Within HISS, Mg_Se^× in a sheet of CaMgP2Se6 (30 atoms/cell) is found to have a computed maximum bandgap in the neighbourhood of the Fermi energy of 2.006 eV and a computed energy of the lowest unoccupied state relative to the highest occupied state of 2.006 eV.
Within LDA, P substituting for O (site 3 of 7) in Al2Ti2GeO9 (C2/m) (1 in 18) (remark: doubtful: the moment doesn't fit the electron count, so bands are partly filled on this k-mesh) is found to have a computed maximum bandgap in the neighbourhood of the Fermi energy of 0.329 eV and a computed energy of the lowest unoccupied state relative to the highest occupied state of 0.000 eV.
Within WC, kesterite Cu2ZnGeS4 (I-4) is found to have a computed maximum bandgap in the neighbourhood of the Fermi energy of 0.633 eV and a computed energy of the lowest unoccupied state relative to the highest occupied state of 0.633 eV. Experiment gives it a band gap of 2.25 eV (single crystal, spectroscopic ellipsometry at room temperature).
Within HISS, Pr_Ce in CsCeCuS3 (Cmcm, no. 63) (1/6 substitution) (remark: doubtful) is found to have a computed maximum bandgap in the neighbourhood of the Fermi energy of 1.645 eV and a computed energy of the lowest unoccupied state relative to the highest occupied state of 0.614 eV.
Within HISS, Na_Ca (6-fold site) in Ca2LaRuO6 (Pc, no. 7) (1/8 substitution) (remark: not the ground state; doubtful) is found to have a computed maximum bandgap in the neighbourhood of the Fermi energy of 1.696 eV.
Se_Pt^× (6-fold site) in Pt2AgSe3 (P-3m1, no. 164) (36 atoms/cell) was studied in HSE, where its computed maximum bandgap in the neighbourhood of the Fermi energy equals 0.309 eV and its computed energy of the lowest unoccupied state relative to the highest occupied state equals 0.309 eV.
Vanadium substituting for Ti in ordered Hf0.25Zr0.5Ti0.25S2 (P3m1, no. 156) (1/4 substitution) was studied in B1WC (remark: doubtful: the run may have ended in a false, metastable or unconverged electronic or spin state), where its computed maximum bandgap in the neighbourhood of the Fermi energy equals 0.259 eV and its computed energy of the lowest unoccupied state relative to the highest occupied state equals 0.000 eV.
Within DSH, lacroixite (NaAlPO4F) is found to have a computed maximum bandgap in the neighbourhood of the Fermi energy of 10.45 eV and a computed energy of the lowest unoccupied state relative to the highest occupied state of 10.45 eV.
Within SOGGA11-X, a neutral O vacancy (next to 3 Al and 1 Cu) in CuInAl4O8 (F-43m) (28-atom cell) is found to have a computed maximum bandgap in the neighbourhood of the Fermi energy of 4.208 eV and a computed energy of the lowest unoccupied state relative to the highest occupied state of 4.208 eV.
In_Sn (6-fold site) in tritin octafluoride (P21/c, no. 14) (1/12 substitution) was studied in rVV10, where its computed maximum bandgap in the neighbourhood of the Fermi energy equals 2.971 eV and its computed energy of the lowest unoccupied state relative to the highest occupied state equals 0.000 eV.
InGa7P8 (Amm2) was studied in HSE, where its computed maximum bandgap in the neighbourhood of the Fermi energy equals 2.232 eV and its computed energy of the lowest unoccupied state relative to the highest occupied state equals 2.232 eV.
ferroelectric α-potassium tetrabromozincate was studied in MGGAC, where its computed maximum bandgap in the neighbourhood of the Fermi energy equals 5.289 eV and its computed energy of the lowest unoccupied state relative to the highest occupied state equals 5.289 eV.
Within GGA-PBEsol, HgZn5Te6 (P3m1, no. 156) is found to have a computed maximum bandgap in the neighbourhood of the Fermi energy of 0.458 eV and a computed energy of the lowest unoccupied state relative to the highest occupied state of 0.458 eV.
Within HSE06+D3(BJ), ordered Hf0.2Zr0.8Se2 (C2/m, no. 12) is found to have a computed maximum bandgap in the neighbourhood of the Fermi energy of 1.007 eV and a computed energy of the lowest unoccupied state relative to the highest occupied state of 1.007 eV.
Ni_Hg in mercuric oxide (P3221, no. 154) (1/12 substitution) was studied in B3LYP, where its computed maximum bandgap in the neighbourhood of the Fermi energy equals 2.065 eV, its computed energy of the lowest unoccupied state relative to the highest occupied state equals 2.065 eV, its total magnetic moment per cell equals 2 Bohr magnetons and its maximum site-projected spin moment equals 1.663 Bohr magnetons. When undoped HgO (Pnma) is measured, the band gap is 1.9 eV (powder).
Within CAM-B3LYP, Lu_Sc in LiScPdGe (F-43m, no. 216) (25% Lu-doped) (remark: doubtful: differences from other cells or methods may come from unequal k-meshes, smearings or other settings) is found to have a computed maximum bandgap in the neighbourhood of the Fermi energy of 2.841 eV and a computed energy of the lowest unoccupied state relative to the highest occupied state of 2.841 eV.
Sr3AsSb (Pmmn, no. 59) was studied in r²SCAN, where its computed maximum bandgap in the neighbourhood of the Fermi energy equals 1.206 eV and its computed energy of the lowest unoccupied state relative to the highest occupied state equals 1.206 eV.
NiHgF6 (R-3, no. 148) was studied in HSE, where its computed maximum bandgap in the neighbourhood of the Fermi energy equals 3.189 eV and its computed energy of the lowest unoccupied state relative to the highest occupied state equals 3.189 eV.
Within HSE, a neutral Mo-on-Al antisite in Sr3Al2MoO9 (P-3m1) (45-atom cell) is found to have a computed maximum bandgap in the neighbourhood of the Fermi energy of 1.731 eV, a computed energy of the lowest unoccupied state relative to the highest occupied state of 0.718 eV, a total magnetic moment per cell of 3 Bohr magnetons and a maximum site-projected spin moment of 0.740 Bohr magnetons.
Si_Sn in strontium stannate (Imma, no. 74) (8.33% Si-doped) was studied in HSE, where its computed maximum bandgap in the neighbourhood of the Fermi energy equals 3.415 eV and its computed energy of the lowest unoccupied state relative to the highest occupied state equals 3.415 eV. Measurements on undoped SrSnO3 (perovskite, Pnma) find an optical gap of 4.06 eV.
Bi substituting for Cd (next to 1 S and 3 Se) in Cd4SSe3 (Pmm2) (1 in 16) was studied in HSE, where its computed maximum bandgap in the neighbourhood of the Fermi energy equals 1.606 eV and its computed energy of the lowest unoccupied state relative to the highest occupied state equals 0.000 eV.
KZnB3O6 (P-1, no. 2) was studied in HSE, where its computed maximum bandgap in the neighbourhood of the Fermi energy equals 6.282 eV and its computed energy of the lowest unoccupied state relative to the highest occupied state equals 6.282 eV.
V_Zn^× in ordered Cd0.5Hg0.25Zn0.25Te (Pmm2, no. 25) (32 atoms/cell) was studied in GGA-PBEsol, where its computed maximum bandgap in the neighbourhood of the Fermi energy equals 0.451 eV and its computed energy of the lowest unoccupied state relative to the highest occupied state equals 0.000 eV.
Within HSE, Si substituting for O (site 1 of 3) in Ta2O5 (Pmmn) (10% Si) is found to have a computed maximum bandgap in the neighbourhood of the Fermi energy of 0.520 eV and a computed energy of the lowest unoccupied state relative to the highest occupied state of 0.000 eV. When undoped Ta2O5 (phase not stated) is measured, the band gap is 3.9 eV.